LAK gives BiMn2O5 (space group Pbam) a lattice constant a of 7.702 Å, a lattice constant b of 8.616 Å and a lattice constant c of 5.814 Å. In experiments on it, a = 7.54, b = 8.534, c = 5.766 Å (diffraction, on the paper's own axes).

rev-vdW-DF2 predicts that orthorhombic zinc monoantimonide has a lattice constant a of 6.269 Å, a lattice constant b of 7.764 Å and a lattice constant c of 8.149 Å. In experiments on it, a = 6.218, b = 7.741, c = 8.115 Å (diffraction, on the paper's own axes).

DFT-PBEsol gives antifluorite dirubidium oxide a lattice constant a of 6.692 Å. In experiments on it, a = 6.754 Å (fluorite or antifluorite type).

DFT (LDA) gives erlichmanite (osmium(IV) sulfide) a lattice constant a of 5.574 Å. Experiment gives it a = 5.619 Å (cubic).

r²SCAN+D4 gives aragonite-type strontium carbonate a lattice constant a of 5.959 Å, a lattice constant b of 5.105 Å and a lattice constant c of 8.405 Å. When it is measured, a = 6.027, b = 5.107, c = 8.414 Å (diffraction, on the paper's own axes).

r²SCANh predicts that orthorhombic Ba3Ho2P4S16 (space group Pbcn) has a lattice constant a of 19.251 Å, a lattice constant b of 10.331 Å and a lattice constant c of 12.669 Å. Measurements on it find a = 19.088, b = 10.248, c = 12.565 Å (293 K, diffraction, on the paper's own axes).

HSE06+D3 gives monoclinic Hg3Se2Br2 (space group C2/m) a lattice constant a of 17.384 Å, a lattice constant b of 9.214 Å, a lattice constant c of 9.824 Å and a cell angle β of 90.58 degrees. In the lab, Hg3Se2Br2 (C2/m) shows a = 17.529, b = 9.408, c = 9.775 Å (on the paper's own axes).

revPBE+D3 predicts that tetradymite-type Sb2Te2Se has a lattice constant a of 4.155 Å and a lattice constant c of 29.018 Å. As measured, it has a = 4.178, c = 29.896 Å (rhombohedral tetradymite, 300 K, hexagonal setting, powder XRD).

SCAN gives BiPS4 (space group Ibca) a lattice constant a of 11.234 Å, a lattice constant b of 10.620 Å and a lattice constant c of 19.798 Å. In experiments on it, a = 10.601, b = 11.112, c = 19.661 Å (diffraction, on the paper's own axes).

DFT-r2SCAN predicts that BaCrO4 (space group Pnma) has a lattice constant a of 9.102 Å, a lattice constant b of 5.534 Å and a lattice constant c of 7.337 Å. When BaCrO4 (Pnma) is measured, a = 9.117, b = 5.526, c = 7.335 Å (powder X-ray diffraction at ambient conditions, on the paper's own axes).

revPBE+D3 predicts that orthorhombic potassium trihydrogen selenite (space group Pbcn) has a lattice constant a of 15.979 Å, a lattice constant b of 6.284 Å and a lattice constant c of 6.448 Å.

BLYP predicts that trigonal SrMn2As2 (space group P-3m1) has a lattice constant a of 4.319 Å and a lattice constant c of 7.372 Å. Experimentally, it has a = 4.29, c = 7.24 Å (trigonal, corrugated honeycomb Mn layers, single crystal, 5 K, single-crystal neutron diffraction).

r²SCAN+rVV10 predicts that beta-beryllium diiodide has a lattice constant a of 12.158 Å and a lattice constant c of 21.407 Å. Experimentally, it has a = 12.19, c = 21.325 Å (diffraction).

revPBE+D3 gives L12 FePd3 a lattice constant a of 3.824 Å. When it is measured, a = 3.84 Å (L1_2 (AuCu3 type)).

DFT-PBEsol gives trigonal EuCd2P2 (space group P-3m1) a lattice constant a of 4.281 Å and a lattice constant c of 6.928 Å. When it is measured, a = 4.324, c = 7.179 Å (powder X-ray diffraction).

rev-vdW-DF2 predicts that CaGeO3 perovskite (space group Pnma) has a lattice constant a of 5.330 Å, a lattice constant b of 7.489 Å and a lattice constant c of 5.286 Å. In experiments on it, a = 5.269, b = 7.445, c = 5.261 Å (diffraction, on the paper's own axes).

r²SCAN+D4 gives CsInTe2 (space group C2/c) a lattice constant a of 12.484 Å, a lattice constant b of 12.484 Å, a lattice constant c of 18.212 Å and a cell angle β of 99.78 degrees.

r²SCAN0 gives hexagonal ZrIrSn (space group P-62c) a lattice constant a of 7.303 Å and a lattice constant c of 7.354 Å. When it is measured, a = 7.321, c = 7.322 Å (single crystal, single-crystal X-ray diffraction).

DFT-PBEsol predicts that defect chalcopyrite mercury selenogallate has a lattice constant a of 5.728 Å and a lattice constant c of 10.808 Å. In the lab, it shows a = 5.715, c = 10.78 Å (defect chalcopyrite, 298 K).

DFT-PBEsol gives cubic rhodium triantimonide (space group Im-3) a lattice constant a of 9.250 Å. Measurements on it find a = 9.232 Å (skutterudite, 298 K).

r²SCAN+rVV10 predicts that Li(H2SeO3)(HSeO3) (space group Pc) has a lattice constant a of 5.388 Å, a lattice constant b of 7.812 Å, a lattice constant c of 7.058 Å and a cell angle β of 122.49 degrees.

MS2 gives Ba3Dy2P4S16 (space group Pbcn) a lattice constant a of 19.252 Å, a lattice constant b of 10.350 Å and a lattice constant c of 12.695 Å. Experimentally, Ba3Dy2P4S16 (Pbcn) has a = 19.112, b = 10.265, c = 12.602 Å (293 K, diffraction, on the paper's own axes).

r²SCAN0 predicts that stannite-type copper zinc tin selenide has a lattice constant a of 5.669 Å and a lattice constant c of 11.457 Å. When Cu2ZnSnSe4 (I-42m) is measured, a = 5.688, c = 11.338 Å (diffraction).

MS2 gives hexagonal lanthanum(III) oxide (space group P-3m1) a lattice constant a of 3.916 Å and a lattice constant c of 6.079 Å. In the lab, it shows a = 3.937, c = 6.13 Å (hexagonal).